Calculated properties

Measurements on O6V2Zn (C2/m) find a band gap of 2.09 eV (powder, diffuse reflectance).
Q: What does DD-r²SCANH with spin-orbit coupling give for brannerite-type O6V2Zn [C2/m]?
A: The calculated band-gap energy is 4.24 eV.

Q: What does DFT-r2SCAN give for Ce2O42Ta5Tc2Y15 [P1]?
A: The atomic volume is 13.2 Å³ per atom.

Task: estimate the DFT-r2SCAN result for Ba3La2Sb3 [P63/mcm].
Answer: magnetization M 0.00 μB per atom

Q: What does r²SCAN+U give for CoGeO6Te [P-421m]?
A: The maximum magnetic moment on an individual atom is 2.56 Bohr magnetons, the magnetization is 0.00 T and the FM stabilisation energy against the most favourable competing order is -10.2 meV per magnetic atom.

Q: What does DFT-r2SCAN give for Ba5Ge2Te2 [Cmce]?
A: The modulus of rigidity (G) is 17 GPa and the Young's modulus of elasticity is 44 GPa.

Q: What does r²SCAN+U give for Fe2NiO8P2 [P21/c]?
A: The calculated smallest direct gap is 2.79 eV.

In the lab, Lu2O3 (cubic, Ia-3) shows a band gap of 5.8 eV.
Task: estimate the DFT-HSE06 result for monoclinic Lu2O3 [C2/m].
Answer: calculated smallest direct gap 5.74 eV

Q: What does DFT-r2SCAN give for a neutral O vacancy in O13Si4V2 [P1]?
A: The total magnetic moment change ΔM upon vacancy formation is 2 Bohr magnetons.

Task: estimate the DFT-r2SCAN result for GeMnTi [Pnma].
Answer: heat of formation -0.55 eV/atom

Task: estimate the DFT-r2SCAN result for the (211) face of ordered Ta0.5Nb0.5 [P42/mmc].
Answer: γ_surf 2.44 J/m2

Q: What does DFT-HSE06 give for LaLuO3 [R-3]?
A: The heat of formation is -3.55 eV/atom.

Q: What does r²SCAN+rVV10 give for HfTe8 [R-3]?
A: The energy of exfoliation is 19.0 meV/Å^2 and the exfoliation energy without dispersion correction is 5 meV/Å^2.

Q: What does DFT-r2SCAN give for LaYAl2O6 [Pbcm]?
A: The atomic volume is 10.6 Å³ per atom.

Task: estimate the r²SCAN+U+rVV10 result for Ca2Ni3O8 [R-3m].
Answer: density ρ 4.44 g cm⁻³ and formation energy with respect to competing phases 70 meV per atom

Q: What does DFT-r2SCAN give for Mg2N3Ta [P21/c]?
A: The modulus of rigidity (G) is 146 GPa and the Young's modulus of elasticity is 345 GPa.

Task: estimate the r²SCAN+rVV10 result for the (11-20) face of ordered SnSe0.5S0.5 [R3m].
Answer: γ_surf 0.45 J/m2

Q: What does DFT-r2SCAN give for the (010) surface of Mg2PN3 [Cmc21]?
A: The γ_surf is 1.63 J/m2.

Task: estimate the DFT-r2SCAN result for Al14KTe2Th6Y2 [R-3m].
Answer: modulus of rigidity (G) 46 GPa and Young's modulus of elasticity 112 GPa

Task: estimate the r²SCANh result for MoTe [P213].
Answer: calculated smallest direct gap 1.32 eV, calculated band gap with SOC 0.79 eV, density ρ 9.32 g cm⁻³ and formation energy with respect to competing phases 609 meV per atom

Task: estimate the DFT-r2SCAN result for the (-143) face of Ga2Ge2O7 [P-1].
Answer: γ_surf 1.24 J/m2

Q: What does DFT-r2SCAN give for the (110) face of Gd2O7Ti2 pyrochlore?
A: The γ_surf is 1.24 J/m2.

Task: estimate the r²SCAN+rVV10 result for the (001) face of Ba2N4Ru [Pnma].
Answer: VBM depth below vacuum 3.52 eV

Q: What does DFT-r2SCAN give for Mg9N3PSb2 [P4/mmm]?
A: The magnetization M is 0.00 μB per atom.

Q: What does DFT (LDA) give for B2Mo2Ru [P4/mbm]?
A: The density ρ is 9.79 g cm⁻³, the formation energy with respect to competing phases is 102 meV per atom and the DOS at E_F is 0.59 per eV per atom.